Calculated properties

We ran PBE0 on CdAg2SiSeTe3 in P1, no. 1 and found that its computed E_gap is 1.58 eV.
We ran HISS on the (10-10) surface of TaNiGa in P-62m (21.7 Å film) and found that its computed E_gap is 0.00 eV.
We ran HSE12 on a film, in (010) orientation, of SnAg5Au6 (thickness ≈ 9 Å, indexed as {11-20} in the underlying hexagonal cell, Cu substituted for the outermost Ag) and found that its computed E_gap is 0.00 eV.
We ran hybrid DFT (HSE06) on a (0001)-oriented ZrHf3Mg3 surface in P63/m, no. 176 (d_slab = 7.4 Å) and found that its computed E_gap is 0.00 eV.
When CdScCsCl6 in P312, no. 149 is calculated with DFT (r2SCAN), the computed E_gap is 4.19 eV.
When a (10-10)-oriented ZnCaO2 surface in P3121, no. 152 (d_slab = 6.3 Å) is calculated with HISS, the computed E_gap is 4.38 eV.
When Be2SnSiAs4 in I-4 is calculated with DFT (PBEsol), the computed E_gap is 0.55 eV.
When RuSr4O6 in R-3c, no. 167 is calculated with DFT (r2SCAN), the computed E_gap is 0.19 eV.
We ran rVV10 on CdI2 in P-3m1 and found that its computed E_gap is 2.01 eV. In experiments on CdI2 (P63mc), the band gap is 3.2 eV (an indirect gap, at an unstated temperature, by optical absorption, on a single crystal).
When InScSe3 in Cmc21, no. 36 is calculated with r2SCAN+D3(BJ), the computed E_gap is 0.93 eV.
When a film, in (100) orientation, of AlGa3Zr3 (with a thickness of about 10 Å, orientation given in the ordered crystal's own axes) is calculated with DFT (PBEsol), the computed E_gap is 0.00 eV.
When a 2D form of Sn2VS5Se in Cm, no. 8 (2-layer stack) is calculated with HSE06+D3(BJ) (remark: doubtful), the computed E_gap is 0.59 eV.
We ran PBEsol+DMFT on a (100)-oriented AgAuMn surface in I4mm, no. 107 (d_slab = 6.6 Å) and found that its computed E_gap is 0.00 eV.
We ran HSE03 on a (11-20)-oriented Al2GaBP4 surface in P3m1, no. 156 (d_slab = 5.5 Å) and found that its computed E_gap is 0.78 eV.
When the (11-20) surface of CsCaSbCl6 in P312 (10.5 Å film) is calculated with HSE12, the computed E_gap is 4.45 eV.
We ran WC on a (101)-oriented AuRu2Ti3 surface in P4/mmm, no. 123 (d_slab = 11.6 Å) and found that its computed E_gap is 0.00 eV.
We ran hybrid DFT (HSE06) on BaSr4SnS6 in C2/m and found that its computed E_gap is 2.68 eV.
When FeNbGe in Pnma, no. 62 is calculated with hybrid DFT (HSE06), the computed E_gap is 0.00 eV.
When a (110)-oriented MgBa5 surface in C2/m, no. 12 (d_slab = 8.3 Å) is calculated with hybrid DFT (HSE06), the computed E_gap is 0.00 eV.
We ran hybrid DFT (HSE06) on a (001)-oriented NbTi2 surface in I4/mmm, no. 139 (d_slab = 13.1 Å) and found that its computed E_gap is 0.00 eV. As measured, bulk NbTi2 (phase not stated) has a band gap of 0 eV (a metal, no gap).
When Pd8NbTi2 in C2/m, no. 12 is calculated with r2SCAN+D3(BJ)-ATM, the computed E_gap is 0.00 eV.
When B3AlSb3As in Pmm2, no. 25 is calculated with DFT (r2SCAN) (remark: doubtful: the gap is so narrow that the bands may be crossed or inverted), the computed E_gap is 0.08 eV.
We ran hybrid DFT (HSE06) on the (001) surface of Ti2TaNbO8 in Immm (10.1 Å film) and found that its computed E_gap is 0.00 eV.
We ran hybrid DFT (HSE06) on the (100) surface of InGa2Al3P6 in C2 (17.6 Å film) and found that its computed E_gap is 1.85 eV.